Within PBE0, ordered Sn0.375Ge0.375Si0.25 (space group Pmm2, orthorhombic) (ε = +2% along [010], all other strain components zero) is found to have a theoretical bandgap of 0.00 eV.
scheelite hafnium germanate was studied in HSE06@PBE, where its theoretical bandgap equals 6.21 eV.
ordered Al0.5Ga0.5B2N3 (space group Pm, monoclinic) ((001) biaxial strain, ε∥ = -3%, ε⊥ = 0) was studied in r²SCAN, where its theoretical bandgap equals 2.89 eV.
Within PBEsol0, ZrGeO4 (space group Cmmm) is found to have a theoretical bandgap of 3.59 eV.
Within DFT-LDA, ordered Hf0.5Ti0.5Se2 (space group P-3m1, trigonal) (lattice parameters set to HfTiS4 values) is found to have a theoretical bandgap of 0.00 eV.
NiCo3Si8 (space group R-3m, rhombohedral) (uniaxial strain ∥ [1-100]: -1%) was studied in DFT-LDA, where its theoretical bandgap equals 0.00 eV.
lithium arsenide (space group I4/mmm, tetragonal) (lattice parameters set to Li3Sb values) was studied in GGA-PBEsol, where its theoretical bandgap equals 0.97 eV.
Within rev-vdW-DF2, Ge3Ta5C5Sn3 (space group P3m1, trigonal) (pressure: 2 GPa) is found to have a theoretical bandgap of 0.00 eV.
Experiment gives MoSe2 (R3m) an optical gap of 1.54 eV (nanostructure, 1 layer, photoluminescence). Within HSE, molybdenum diselenide (space group R3m, rhombohedral) (lattice parameters set to MoS2 values) is found to have a theoretical bandgap of 1.01 eV.
Within GW (G0W0 from PBE), YGaIn2N4 (space group Pm, monoclinic) is found to have a theoretical bandgap of 1.16 eV.
Within B3LYP, ordered AgCl0.5Br0.5 (space group R-3m, rhombohedral) is found to have a theoretical bandgap of 2.50 eV.
Within GGA-PBEsol, V2NiGaN (space group P4/mmm) is found to have a theoretical bandgap of 0.00 eV.
Within r²SCAN, ZnCoO3 (space group R-3, rhombohedral) is found to have a theoretical bandgap of 0.00 eV.
Within DFT-LDA, InAg2Mg (space group Fm-3m, cubic) (lattice parameters set to LiAg2In values) is found to have a theoretical bandgap of 0.00 eV.
ordered LiTa0.5Nb0.5O3 (space group R3, rhombohedral) (uniaxial strain ∥ [0001]: +1%) was studied in HSE06@PBE, where its theoretical bandgap equals 5.44 eV.
Pb2TiSnO6 (space group P4/mmm) was studied in PBEsol+U, where its theoretical bandgap equals 2.11 eV.
In the lab, unstrained SiC (4H, P63mc) shows a band gap of 3.23 eV (300 K). Within mBJ, 19H-silicon carbide (space group P3m1, trigonal) (+1.5% (11-20) biaxial strain) is found to have a theoretical bandgap of 2.76 eV.
ordered Sn0.5Ge0.5F4 (space group C2/m, monoclinic) (ε = +2% along [010], all other strain components zero) was studied in PBE+D3(BJ), where its theoretical bandgap equals 3.35 eV.
Within PBE0@PBE, ordered GeS0.25Se0.5Te0.25 (space group Pm, monoclinic) (uniaxial strain ∥ [100]: +1%) is found to have a theoretical bandgap of 1.72 eV.
InScYN3 (space group P3m1, trigonal) was studied in HSEsol, where its theoretical bandgap equals 2.18 eV.
Within GGA-PBE, Zn5Se2Te3 (space group I-4m2) is found to have a theoretical bandgap of 1.06 eV.
ordered Sn0.5Ge0.5S2 (space group P2/m, monoclinic) was studied in GW (G0W0 from PBE), where its theoretical bandgap equals 1.53 eV.
ordered Ge1.5Si1.5N4 (space group P31c, trigonal) ((0001) biaxial strain, ε∥ = +3%, ε⊥ = 0) was studied in PBE0@PBE, where its theoretical bandgap equals 5.04 eV.
Within GGA-PBEsol, NbCrPbSrO6 (space group F-43m, cubic) is found to have a theoretical bandgap of 0.46 eV.